C6H10N8O5 (P-1): theory against experiment

Volume. Calculations give 8.55 Å³/atom with r²SCAN+rVV10. In the lab it is 8.95 Å³/atom (150 K, diffraction).